{"compound": "L10 iron platinum", "system": "-1% isotropic strain within the (001) plane", "method": "PBE", "volume [Å³/atom]": 13.9, "experimental value": "unstrained FePt (P4/mmm): volume 13.80 Å³/atom (diffraction)"}
{"compound": "tetragonal Sr₂RuNbO₆", "space_group": "P4/mmm", "system": "-1% uniaxial deformation along [110]", "method": "MACE-MPA-0 (machine-learned potential)", "volume [Å³/atom]": 13.3}
{"compound": "cubic gallium monoselenide", "space_group": "Fm-3m", "method": "PET-MAD-S 1.6 (machine-learned potential)", "volume [Å³/atom]": 20.4, "experimental value": "GaSe (P63/mmc): volume 24.24 Å³/atom (diffraction)"}
{"compound": "orthorhombic PbMg₂SeTe₂", "space_group": "Imm2", "system": "+2% uniaxial deformation along [010]", "method": "BLYP+D3", "volume [Å³/atom]": 35.3}
{"compound": "monoclinic copper germanium selenide", "space_group": "Cc", "method": "SevenNet-l3i5 (machine-learned potential)", "volume [Å³/atom]": 22.3, "experimental value": "volume 21.48 Å³/atom (293 K, diffraction)"}
{"compound": "monoclinic Ti₄PtNi₃Si₄", "space_group": "Pm", "system": "-2.4% isotropic strain within the (001) plane", "method": "PBEsol", "volume [Å³/atom]": 12.8}
{"compound": "orthorhombic diantimony trisulfide", "space_group": "Pnma", "method": "CHGNet 0.3.0+D3(BJ) (machine-learned potential)", "volume [Å³/atom]": 21.7, "experimental value": "volume 24.38 Å³/atom (293 K, diffraction)"}
{"compound": "hexagonal HfWN₂", "space_group": "P-6m2", "method": "PBEsol", "volume [Å³/atom]": 10.7}
{"compound": "CdZnO2", "space_group": "P3m1", "system": "-1.2% biaxial strain in the (0001) plane", "method": "PET-OMAD-S (machine-learned potential)", "volume [Å³/atom]": 13.7}
{"compound": "orthorhombic Ag₂PdO₂", "space_group": "Immm", "method": "r2SCAN", "volume [Å³/atom]": 13.6, "experimental value": "volume 13.56 Å³/atom (diffraction)"}
{"compound": "orthorhombic Si₄C₃Ge", "space_group": "Amm2", "system": "+0.8% uniaxial deformation along [010]", "method": "SevenNet-0 (machine-learned potential)", "volume [Å³/atom]": 12.7}
{"compound": "cubic perovskite potassium tin triiodide", "space_group": "Pm-3m", "method": "r2SCAN", "volume [Å³/atom]": 47.5}
{"compound": "BaCaHf2O6", "space_group": "Amm2", "method": "PBEsol", "volume [Å³/atom]": 14.0}
{"compound": "Mn6PtNi5", "space_group": "P2/m", "method": "PBE", "volume [Å³/atom]": 12.9}
{"compound": "wurtzite zinc monoselenide", "system": "+2% isotropic strain within the (0001) plane", "method": "PET-OMAD-S+D3(BJ) (machine-learned potential)", "volume [Å³/atom]": 22.3, "experimental value": "unstrained ZnSe (P63mc): volume 22.39 Å³/atom (diffraction)"}
{"compound": "CuAl2-type chromium diantimonide", "space_group": "I4/mcm", "system": "ferromagnetic (100) planes stacked antiferromagnetically", "method": "PBEsol", "volume [Å³/atom]": 19.0, "experimental value": "CrSb2 (Pnnm): volume 22.59 Å³/atom (diffraction)"}
{"compound": "cubic palladium monosilicide", "space_group": "P2₁3", "method": "MACE-MPA-0 (machine-learned potential)", "volume [Å³/atom]": 14.2, "experimental value": "PdSi (Pnma): volume 14.65 Å³/atom (diffraction)"}
{"compound": "orthorhombic Sb₂CO₅", "space_group": "Imm2", "system": "external pressure of 3 GPa", "method": "LDA", "volume [Å³/atom]": 12.2}
{"compound": "tetragonal BeGeP₂", "space_group": "I-42d", "system": "-1.5% uniaxial deformation along [001]", "method": "PET-OMat-S (machine-learned potential)", "volume [Å³/atom]": 17.6}
{"compound": "hexagonal zirconium(III) nitride", "space_group": "P6₃/mmc", "method": "WC", "volume [Å³/atom]": 11.8, "experimental value": "ZrN (Fm-3m): volume 11.99 Å³/atom (diffraction)"}
{"compound": "orthorhombic Sn₃C₂", "space_group": "Imm2", "method": "rev-vdW-DF2", "volume [Å³/atom]": 19.0}
{"compound": "TaNbW2", "space_group": "F-43m", "method": "PBEsol", "volume [Å³/atom]": 16.5}
{"compound": "monoclinic MgCdZn₄O₆", "space_group": "P2/m", "system": "-1.6% isotropic strain within the (001) plane", "method": "PBEsol", "volume [Å³/atom]": 10.1}
{"compound": "trigonal TiTaAl₂", "space_group": "P3m1", "method": "PBE", "volume [Å³/atom]": 17.2}
{"compound": "rhombohedral Ta₅NbN₆", "space_group": "R3", "system": "external pressure of 6 GPa", "method": "PBEsol", "volume [Å³/atom]": 12.5}
{"compound": "tetragonal In₂PAs", "space_group": "P-4m2", "method": "r2SCAN", "volume [Å³/atom]": 27.1}
{"compound": "monoclinic Sb₂FeAlO₆", "space_group": "C2/m", "method": "PBEsol", "volume [Å³/atom]": 11.0}
{"compound": "hexagonal stannous telluride", "space_group": "P6₃/mmc", "system": "wurtzite starting geometry", "method": "PBEsol", "volume [Å³/atom]": 39.0, "experimental value": "SnTe (Fm-3m): volume 31.11 Å³/atom (diffraction)"}
{"compound": "tetragonal indium(II) sulfide", "space_group": "I4/mcm", "method": "r2SCAN", "volume [Å³/atom]": 25.6, "experimental value": "InS (Pnnm): volume 23.29 Å³/atom (diffraction)"}
{"compound": "tetragonal In₄Cl₃Br", "space_group": "P4/mmm", "system": "external pressure of 1.5 GPa", "method": "optB88-vdW", "volume [Å³/atom]": 27.1}
{"compound": "monoclinic Fe₂CoNi", "space_group": "Cm", "system": "external pressure of 2.5 GPa", "method": "SevenNet-0 (machine-learned potential)", "volume [Å³/atom]": 10.8}
{"compound": "orthorhombic tetraindium triselenide", "space_group": "Pnnm", "system": "+2.4% isotropic strain within the (001) plane", "method": "PBEsol", "volume [Å³/atom]": 27.8}